First-principles data

MgMoO4 (I4_1/amd)
functional: r²SCAN
computed smallest direct gap: 4.097 eV
lab value: MgMoO4 (C2/m): band gap 4.97 eV (single crystal, optical absorption edge)

thortveitite-type Sc2Si2O7, ε_biax = +2.4% in the (001) plane
functional: r²SCAN
computed band gap: 4.78 eV